Simulation summary

Task: estimate the r2SCAN result for KAgF₄ (I4/mcm, No. 140).
Answer: electronic permittivity by r2SCAN 2.38

Task: estimate the rev-vdW-DF2 result for Hf₂Bi (I4/mmm, No. 139).
Answer: net magnetic moment 0.00 μB per atom

Q: What does r2SCAN give for SrOsB₄ (Cmmm, No. 65)?
A: The density is 8.09 g/cm³, the energy above competing phases is 208 meV/atom, the cohesive energy is 6.02 eV/atom and the states at Fermi level is 0.21 per eV per atom.

Task: estimate the r2SCAN result for Cs3PO2S2 (Pnma).
Answer: theoretical band gap 3.81 eV

Task: estimate the r2SCAN+rVV10 result for K4TeS2 (R-3m).
Answer: net magnetic moment 0.00 μB per atom

Q: What does r2SCAN give for TlBi (Pm3̄m, No. 221)?
A: The volume is 30.8 Å³ per atom.

Q: What does PBEsol give for BaCdSbP (P4/nmm, No. 129)?
A: The formation energy is -0.66 eV per atom.

Task: estimate the PBEsol result for Heusler DyPd₂In.
Answer: mean linear thermal expansion at 300 K in the full quasi-harmonic approximation by PBEsol 17.6 10⁻⁶/K and share of the positive part of the expansion at 300 K that modes with a negative Grüneisen parameter cancel, by PBEsol 0.0 %

Task: estimate the HSE06, on the structure from r2SCAN, of the electrons alone, at long wavelengths result for ilmenite-type NaNbO₃ (R3̄, No. 148).
Answer: refractive index in HSE06 1.889 and birefringence in HSE06 0.352

Q: What does r2SCAN give for Li₃VO₄ (P6₃mc, No. 186)?
A: The net magnetic moment is 0.00 μB per atom.

Task: estimate the r2SCAN with independent particles and G0W0's gap result for LaMgSnH (P6̄m2, No. 187).
Answer: electronic permittivity by independent particles 17.90

Task: estimate the r2SCAN+rVV10 result for SrBiI (P2₁/m, No. 11).
Answer: net magnetic moment 0.00 μB per atom

Q: What does DD-r2SCANH with spin-orbit coupling give for double perovskite LiSr₂ReO₆ (Fm3̄m, No. 225)?
A: The theoretical band gap is 3.82 eV.

Q: What does an independent-particle absorption spectrum (r2SCAN, shifted to HSE06's gap) give for WB₂O₆ (Cm, No. 8) (gap: HSE06, wavelength: 589, thickness: 500)?
A: The theoretical height of the onset of absorption above the band gap is 0.43 eV, the refractive index at 589 nm is 1.80 and the birefringence at 589 nm is 0.136.

Task: estimate the DD-r2SCANH with spin-orbit coupling result for SrAlSiH (P3m1, No. 156).
Answer: theoretical band gap 1.22 eV
Measurements on SrAlSiH (P3m1) find an optical gap of 0.63 eV (at an unstated temperature, by optical absorption).

Task: estimate the DD-r2SCANH with spin-orbit coupling result for tetragonal LiYO₂.
Answer: excess of the least direct gap over the band gap by DD-r2SCANH 0.01 eV

Q: What does PBEsol with the coupling to phonons give for NaCl-type InTe?
A: The Sommerfeld coefficient γ is 3.25 mJ/(mol K²).

Q: What does PBEsol give for ScMgH₄ (R3̄m, No. 166)?
A: The resistivity at 300 K is 18.7 μΩ cm.

Q: What does r2SCAN give for Hf₃SnC₂ (P6₃/mmc, No. 194)?
A: The formation energy is -0.95 eV per atom.

Q: What does r2SCAN give for Li₅TaO₅ (C2/m, No. 12)?
A: The mean electron effective mass is 1.20 electron masses.

Q: What does r2SCAN, of the electrons alone, at long wavelengths give for In₂(CN₂)₃ (C2/m, No. 12)?
A: The birefringence is 0.659 and the refractive index is 1.956.

Task: estimate the r2SCAN+rVV10 result for Sr2SnS4 (Ama2).
Answer: net magnetic moment 0.00 μB per atom

Q: What does PBEsol give for SrMgBiH (R3̄m, No. 166)?
A: The volume is 25.9 Å³ per atom.

Q: What does r2SCAN give for NaInS₂ (I4̄2d, No. 122)?
A: The volume is 26.5 Å³ per atom.
When NaInS2 (R-3m) is measured, the volume is 20.76 Å³/atom (diffraction).

Q: What does r2SCAN give for MoB₂ (P6₃/mmc, No. 194)?
A: The density is 6.84 g/cm³, the cohesive energy is 6.35 eV/atom and the states at Fermi level is 0.168 per eV per atom.
As measured, MoB2 (hexagonal, P6/mmm) has a density of 7.78 g/cm³ (theoretical density) and a cohesive energy of 6.55 eV per atom (atomization energy from thermochemical data at 298 K).

Q: What does HSE06 give for Li₃ClF₆ (Cm, No. 8)?
A: The theoretical band gap is 5.79 eV.

Q: What does r2SCAN give for Ba₂MgAl₃ (R3̄m, No. 166)?
A: The formation energy is -0.19 eV per atom.

Q: What does r2SCAN+rVV10 give for Y₂SiTe (R3̄m, No. 166)?
A: The formation energy is -1.31 eV per atom.

Task: estimate the linear response in PBEsol result for Ti₃WC₄ (R3̄m, No. 166).
Answer: electron-phonon coupling λ 0.61

Q: What does r2SCAN+rVV10 give for RbW4S8 (P-6m2)?
A: The net magnetic moment is 0.00 μB per atom.

Task: estimate the r2SCAN result for Ba3WO6 (R-3).
Answer: static dielectric constant 33.9

Q: What does r2SCAN give for Ba(OH)Cl (P6₃mc, No. 186)?
A: The electronic permittivity by r2SCAN is 2.68.